Compound, Symmetry, Case, Method, Volume [Å³ per atom], lab value
ZrSn2S6, P-31m, -, rev-vdW-DF2, 23.3, -
C4H6N4O4, "R-3, No. 148", pressure: 6 GPa, r2SCAN+D3(BJ), 7.6, "C4H6N4O4 (R-3) at ambient pressure: volume = 9.41 Å³/atom (293 K, diffraction)"
Al2InC, "P63/mmc, No. 194", pressure: 4 GPa, r2SCAN+rVV10, 14.2, -
WMoGe4, "Cmmm, No. 65", pressure: 12 GPa, GGA-PBEsol, 14.1, -